caesium azide (CsN3) (C2/m, No. 12) was studied in r2SCAN+rVV10, where its volume per atom equals 20.0 Å³ per atom.

rock-salt potassium fluoride was studied in r2SCAN+rVV10, where its volume per atom equals 18.4 Å³ per atom. When it is measured, the volume is 19.11 Å³/atom (diffraction).

Within PBEsol, KThSe4 (Cmmm, No. 65) is found to have a volume per atom of 29.6 Å³ per atom.

InO(OH) (Pmn21) was studied in r2SCAN+rVV10, where its volume per atom equals 9.9 Å³ per atom. In the lab, InO(OH) (Pmn21) shows a volume of 9.80 Å³/atom (diffraction).

Within r2SCAN, potassium beryllium fluoroborate (KBe2(BO3)F2) (R32, No. 155) is found to have a volume per atom of 11.6 Å³ per atom. Measurements on it find a volume of 11.78 Å³/atom (diffraction).

CeRh3B (Pm-3m) was studied in r2SCAN, where its volume per atom equals 14.9 Å³ per atom. When it is measured, the volume is 14.56 Å³/atom (diffraction).

TlBiCl2F2 (R-3m, No. 166) was studied in r2SCAN, where its volume per atom equals 23.9 Å³ per atom.

Within r2SCAN+rVV10, BaCd2 (Imma, No. 74) is found to have a volume per atom of 31.0 Å³ per atom.

Within r2SCAN+rVV10, potassium tetrahydridozincate (K2ZnH4) (F-43m, No. 216) is found to have a volume per atom of 15.2 Å³ per atom.

Berthollet's salt phase II (R3m, No. 160) was studied in r2SCAN, where its volume per atom equals 16.2 Å³ per atom. When KClO3 (P21/m) is measured, the volume is 17.05 Å³/atom (diffraction).

Within r2SCAN+D4, NbTe4I (P-1) is found to have a volume per atom of 33.3 Å³ per atom.

ZnSiSbAs (I212121, No. 24) was studied in r2SCAN+rVV10, where its volume per atom equals 24.0 Å³ per atom.